{"compound": "Ir1 Rh7", "space_group": "Fm-3m, #225", "method": "PET-MAD-S 1.6 (machine-learned potential)", "volume per atom [Å³/atom]": 14}
{"compound": "Al1 C2 Zr1", "space_group": "P4/mmm, #123", "method": "GGA-PBEsol", "D(E) averaged from about 0.2 eV below to about 0.2 eV above E_F [states/eV per atom]": 0.597, "average Fermi velocity [10⁵ m/s]": 4.514, "modulus of rigidity (Hill average) [GPa]": 106.7, "Hill-averaged Young's modulus [GPa]": 271.4, "C11 [GPa]": 360.2, "C12 [GPa]": 136.8}
{"compound": "Mg3 Pt1 Zn2", "space_group": "P4/mmm, #123", "method": "HISS", "remark": "doubtful: the cell may not be fully relaxed", "D(E) averaged from about 0.2 eV below to about 0.2 eV above E_F [states/eV per atom]": 0.202}
{"compound": "MnAlF5", "space_group": "Immm", "method": "HSE", "volume per atom [Å³/atom]": 12, "experiment": "MnAlF5 (Cmcm): volume = 12.03 Å³/atom (diffraction)"}
{"compound": "ordered In0.4Ga0.6P", "space_group": "I-4m2, #119", "system": "at the lattice parameters of In2Ga3As5", "method": "HSE", "theoretical bandgap energy [eV]": 1.2, "experiment": "In0.4Ga0.6P (alloy, F-43m): band gap = 1.85 eV (approximate; 30-35 nm film made by In ion implantation of GaP(111) and annealing)"}
{"compound": "Ga4AlP2Bi2Sb", "space_group": "Cm", "method": "HSE12s", "theoretical bandgap energy [eV]": 0.4}
{"compound": "Ag1 C1 N1 O1", "space_group": "Cmcm, #63", "system": "(010) plane strained biaxially by +0.8%", "method": "DFT-LDA", "remark": "doubtful: it relaxed to a cell whose proportions differ from the given one's by over 8%", "volume per atom [Å³/atom]": 14}
{"compound": "ordered In1.5Ga0.5BP3", "space_group": "P3m1, #156", "system": "at the lattice parameters of In3GaB2As6", "method": "r²SCAN", "mean nearest-neighbor separation [Å]": 2.324, "d_avg (P site to first-shell neighbours) [Å]": 2.463}
{"compound": "B1 Ga2 In1 P1 Sb3", "space_group": "Cm, #8", "system": "(010) plane strained biaxially by +2%", "method": "r²SCAN", "volume per atom [Å³/atom]": 26}
{"compound": "ZnSe", "space_group": "P3m1", "method": "Stillinger-Weber (force field)", "volume per atom [Å³/atom]": 23, "experiment": "ZnSe (F-43m): volume = 22.76 Å³/atom (diffraction)"}
{"compound": "Mg2NiSi", "space_group": "P63/mmc", "method": "GGA-PBEsol", "remark": "without LO-TO splitting", "highest-frequency Γ mode without LO–TO splitting [cm-1]": 349}
{"compound": "Fe1 Mn2 Nb3", "space_group": "P4/mmm, #123", "method": "DFT-LDA", "D(E) averaged from about 0.2 eV below to about 0.2 eV above E_F [states/eV per atom]": 0.700, "spin polarization around the Fermi energy [%]": 40.23, "maximum local spin moment [Bohr magnetons]": 0.782}
{"compound": "Mo2 Ta3", "space_group": "R-3m, #166", "method": "HSE", "D(E) averaged from about 0.2 eV below to about 0.2 eV above E_F [states/eV per atom]": 0.564}
{"compound": "Al5 As2 Bi1 P2", "space_group": "R3m, #160", "system": "(0001) plane strained biaxially by -1.5%", "method": "HSEsol", "volume per atom [Å³/atom]": 23}
{"compound": "MoS3", "space_group": "Imma", "system": "+1% biaxial strain in the (001) plane", "method": "r2SCAN-L", "D(E) averaged from about 0.2 eV below to about 0.2 eV above E_F [states/eV per atom]": 0.685}
{"compound": "Cr3 Mo1 W2", "space_group": "Amm2, #38", "method": "HSEsol", "D(E) averaged from about 0.2 eV below to about 0.2 eV above E_F [states/eV per atom]": 0.427}
{"compound": "Mo1 Sb1 Ti1", "space_group": "I4mm, #107", "method": "r²SCAN", "D(E) averaged from about 0.2 eV below to about 0.2 eV above E_F [states/eV per atom]": 0.895, "average Fermi velocity [10⁵ m/s]": 3.786, "orientationally averaged unscreened plasma frequency [eV]": 5.036, "Drude plasma frequency for light polarized in the basal plane [eV]": 4.438, "unscreened plasma frequency along c [eV]": 6.057, "orientation-averaged ρλ product [10⁻¹⁶ Ω m²]": 9.421}
{"compound": "Zr4Ta4Al3Ga", "space_group": "Amm2", "method": "r²SCAN", "D(E) averaged from about 0.4 eV below to about 0.4 eV above E_F [states/eV per atom]": 0.772}
{"compound": "Cs3 F4 Tl1", "space_group": "R3m, #160", "method": "DD-r2SCANH", "theoretical bandgap energy [eV]": 7.2}
{"compound": "Hg4CdS3Se2", "space_group": "I4mm", "method": "HSE", "D(E) averaged from about 0.2 eV below to about 0.2 eV above E_F [states/eV per atom]": 0.256}
{"compound": "ordered KI1.5Cl0.5", "space_group": "P-1, #2", "method": "GGA-PBEsol", "remark": "doubtful", "electron band mass [m₀]": 0.62}
{"compound": "C1 Si1 Sn2", "space_group": "P3m1, #156", "system": "ε = +2% along [0001], all other strain components zero", "method": "PET-OMat-S (machine-learned potential)", "remark": "without LO-TO splitting", "highest-frequency Γ mode without LO–TO splitting [cm-1]": 476}
{"compound": "Ba1 Bi1 Nb1 O6", "space_group": "P312, #149", "method": "PET-MAD-S 1.6+D3(BJ) (machine-learned potential)", "lowest zone-center optical phonon frequency (negative if imaginary) [cm-1]": 68.22}
{"compound": "L12 CrNi3", "method": "GGA-PBEsol", "remark": "without LO-TO splitting", "highest-frequency Γ mode without LO–TO splitting [cm-1]": 288}
{"compound": "Ag1 Cu1 Sr1 Zn1", "space_group": "R3m, #160", "method": "HSE", "D(E) averaged from about 0.2 eV below to about 0.2 eV above E_F [states/eV per atom]": 0.395, "average Fermi velocity [10⁵ m/s]": 8.544}
{"compound": "Cu1 Nb2 Sb3", "space_group": "P-4m2, #115", "method": "r²SCAN", "D(E) averaged from about 0.2 eV below to about 0.2 eV above E_F [states/eV per atom]": 0.551}
{"compound": "Ba2 Ga1 O6 V1", "space_group": "Fm-3m, #225", "method": "GGA-PBEsol", "remark": "without LO-TO splitting", "highest-frequency Γ mode without LO–TO splitting [cm-1]": 723}
{"compound": "beta-Nb2C", "space_group": "P-31m", "method": "GGA-PBEsol", "E_f [eV atom⁻¹]": -0.6, "experiment": "Nb2C (phase not stated): formation enthalpy = -190 kJ/mol (298 K)"}
{"compound": "Cu4 Zn5", "space_group": "I4/mmm, #139", "method": "SG4", "E_f [eV atom⁻¹]": -0.1}
{"compound": "C4 Ta3 Zr1", "space_group": "Pm-3m, #221", "method": "HSE", "D(E) averaged from about 0.2 eV below to about 0.2 eV above E_F [states/eV per atom]": 0.267}
{"compound": "Al4 Ga2 Pd1 Y1", "space_group": "P4/mmm, #123", "method": "MACE-MPA-0 (machine-learned potential)", "E_f [eV atom⁻¹]": -0.5}
{"compound": "Li1 Nb1 Os1 Sn1", "space_group": "F-43m, #216", "method": "N12", "lowest zone-center optical phonon frequency (negative if imaginary) [cm-1]": 181.1, "direction-averaged optical dielectric constant": 25.26, "zero-frequency electronic refractive index (directional average)": 5.026, "birefringence Δn (n_e − n_o)": 0.000}